Calculated properties

With vdW-DF-cx, we obtain for In4PAs2Sb (Aem2) (remark: doubtful: it includes the strain energy of another functional's geometry) a heat of formation of -0.1 eV/atom.
Calculations on AlCd3 (P-6m2, #187) (lattice parameters set to In3Al values) with revPBE yield a calculated band-gap energy of 0.0 eV.
Calculations on rock-salt SrS (Fm-3m) with GW (G0W0@PBE) yield a calculated band-gap energy of 4.0 eV. Experiment gives it a band gap of 4.1 eV.
Calculations on ordered NiGe0.25Si0.75 (R3, #146) with PBEsol yield a mean atomic volume of 12 Å^3/atom.
With HSEsol, we obtain for LuSi2TaO8 (I-4m2, #119) a calculated smallest valence-to-conduction band gap at the same k-point of 5.401 eV.
Calculations on NbBiSr2O6 (I4/m, #87) with PBEsol yield an a of 5.845 angstrom, a length of lattice vector c of 8.553 angstrom, a theoretical density of 6.515 g/cc, a mean nearest-neighbour distance of 2.137 angstrom, a minimum first-shell coordination distance d_min of Sr of 2.590 angstrom and a maximum first-shell Sr–neighbour separation r_max of 2.590 angstrom.
With r2SCAN+rVV10, we obtain for NbNiS4 (P-6m2, #187) (under biaxial strain of +1.2% in the (0001) plane) a calculated band-gap energy of 0.0 eV.
With PBE, we obtain for Al3Co4Si (R3, #146) (under biaxial strain of -0.8% in the (0001) plane) a total magnetic moment per atom of 0.2 μB per atom.
Calculations on ordered Sn0.5Ge0.25Si0.25 (R3m, #160) with r2SCAN+rVV10 yield a heat of formation of 0.2 eV/atom.
Calculations on B1 magnesium oxide with PW91 yield an electron effective mass m* of 0.34 m0.
Calculations on BiCa4As (I4mm, #107) with PBE+D3 (remark: without LO-TO splitting) yield a highest Γ-point phonon frequency of 232 cm^-1.
Calculations on MgZnO2 (P-4m2) (+2% biaxial strain in the (001) plane, other dimensions held) with PBE yield a calculated band-gap energy of 1.8 eV. Measurements on Mg0.5Zn0.5O (alloy) find a band gap of 4.5 eV (film).